1. Ge₂Sn (P3m1, trigonal): MACE-MPA-0 (machine-learned potential) average volume per atom 27.1 Å³ per atom
2. HfTi2TaN4 (P3m1): PBE average volume per atom 10.5 Å³ per atom
3. GaN: LDA average volume per atom 11.5 Å³ per atom; vs observed: volume = 11.52 Å³/atom (diffraction)
4. KLaO₆Zr₂ (I4̄2m, tetragonal): PBE average volume per atom 14.1 Å³ per atom